[MACE-MPA-0+D3(BJ) (machine-learned potential)] ordered In0.2Ga0.8P0.6As0.4 in R3m, No. 160, +2% isotropic strain within the (10-10) plane: mean atomic volume = 22.9 Å³/atom
[PBEsol] Li2O in Fm-3m, -0.8% biaxial strain in the (111) plane (remark: without LO-TO splitting): highest Γ-point phonon frequency = 546 cm-1 [experiment: unstrained Li2O (antifluorite, Fm-3m): highest zone-centre phonon = 520 cm⁻¹ (powder, Raman spectroscopy)]
[r2SCAN] GaSb in R-3m, at 2 GPa: D(E) averaged from about 0.2 eV below to about 0.2 eV above E_F = 0.487 states/eV per atom, Fermi velocity averaged over the Fermi surface = 13.54 10⁵ m/s, elastic stiffness constant C11 = 67.60 GPa, elastic stiffness constant C12 = 63.23 GPa, elastic stiffness constant C13 = 52.89 GPa, elastic stiffness constant C33 = 72.11 GPa
[LAK] ZnMn5Ir2 in Amm2, No. 38: magnetic moment = 2.39 Bohr magnetons per atom